Computed values

At the optB88-vdW level, Co2Pt5Ni3 (C2/m, monoclinic) shows a net moment of 0.76 μB/atom. According to GGA-PBEsol, Pd2Ge3 (P63/mmc, hexagonal) has a density of states within about 0.2 eV of the Fermi level of 0.350 states/eV per atom. According to HSE, BaZn2Si (R3m, rhombohedral) has a calculated band gap of 0.00 eV. According to HSE06+D3(BJ), simple cubic P (external pressure of 10 GPa) has a volume of 12.6 Å³/atom. Measurements on P (Cmce) at ambient pressure find a volume of 19.03 Å³/atom (293 K, diffraction). At the GGA-PBEsol level, CoPd7Pt (Imm2, orthorhombic) (alternating spin-up and spin-down (110) planes) shows a density of states within about 0.4 eV of the Fermi level of 1.496 states/eV per atom and a largest spin moment on one atom of 2.175 μB. According to BEEF-vdW, ordered InSbS1.5Te1.5 (P2/m, monoclinic) has a volume of 29.5 Å³/atom. At the GGA-PBEsol level, ordered MgAs0.5P3.5 (P1, triclinic) (-3% [001] uniaxial strain) shows an energy relative to the unstrained cell of 6.000 meV/atom and a uniaxial stress, positive in tension of -3.184 GPa. According to HSE, Cr4Al (I4/m, tetragonal) has an elastic constant C33 of 458.2 GPa, an elastic constant C44 of 146.0 GPa, a Poisson's ratio (Hill average) of 0.251, a longitudinal speed of sound in a polycrystal of 8.050 km/s, a transverse speed of sound in a polycrystal of 4.638 km/s and an elastic Debye temperature of 676.8 K. At the r²SCAN+D3(BJ) level, C8H6S2 (P21/c) shows a calculated smallest direct gap of 2.800 eV. At the GGA-PBEsol level, ordered Hf0.25Zr0.75P (P3m1, trigonal) shows a density of states within about 0.4 eV of the Fermi level of 0.290 states/eV per atom and an energy relative to the P-3m1 order of -0.830 meV/atom. According to HSE, Rh4PtSi2 (R-3m, rhombohedral) has a calculated band gap of 0.00 eV. At the HSE level, Cu2NbVO6 (R3) (-3% uniaxial strain along [0001]) shows a calculated band gap of 1.84 eV. At the TASK level, ordered CaSe0.8Te0.2 (I4/m, tetragonal) shows a hole mass (harmonic mean over directions) of 0.488 m_e. At the DFT-LDA level, NiIr5 (Cmmm, orthorhombic) (+2% biaxial strain in (001), no Poisson relaxation) shows a density of states within about 0.2 eV of the Fermi level of 1.348 states/eV per atom. According to r²SCAN+D3(BJ)-ATM, C8H6N2O2S4 (P-1, triclinic) has a volume of 12.3 Å³/atom. Experiment gives it a volume of 12.81 Å³/atom (298 K, diffraction). According to r²SCAN, Cr3VAl4 (P4/mmm) has an energy of formation of -0.14 eV/atom. At the PET-MAD-S 1.6 (machine-learned potential) level, TaCoAg (Cmcm, orthorhombic) (+0.8% [010] uniaxial strain) shows a volume of 15.0 Å³/atom. At the r²SCAN+D3(BJ) level, ZrAs2O6F2 (P-3m1, trigonal) shows an energy of formation of -2.23 eV/atom. At the HSE level, 2H-BaNiO3 (+2% biaxial strain in (0001), no Poisson relaxation) shows a calculated smallest direct gap of 3.224 eV, a hole mass (harmonic mean over directions) of 5.675 m_e and a mean in-plane stress, positive in tension of 4.131 GPa. At the PBEsol+SOC level, TaNbCo3Ni3 (Amm2) shows a density of states within about 0.2 eV of the Fermi level of 0.734 states/eV per atom, a largest spin moment on one atom of 0.250 μB and a largest orbital moment on one atom, in size of 0.010 μB. According to r²SCAN+D3(BJ), HgInBr4 (P-1) (on the lattice of HgGaBr4) has a hole mass (harmonic mean over directions) of 1.145 m_e. At the r²SCAN level, CrRh4 (I4/m, tetragonal) ((001) plane strained biaxially by -3%) shows a net moment of 0.35 μB/atom. At the DFT-LDA level, FeB (P-6m2, hexagonal) (+1.5% axial strain along [1-100] at fixed cross-section) shows a density of states within about 0.2 eV of the Fermi level of 0.448 states/eV per atom, a mean Fermi velocity of 3.595 10⁵ m/s, an energy relative to the unstrained cell of 2.484 meV/atom and a uniaxial stress, positive in tension of 7.387 GPa. According to r²SCAN+SOC, MgTaCo2 (Fm-3m) (on the lattice of MgZrCo2) has a net moment of 0.26 μB/atom.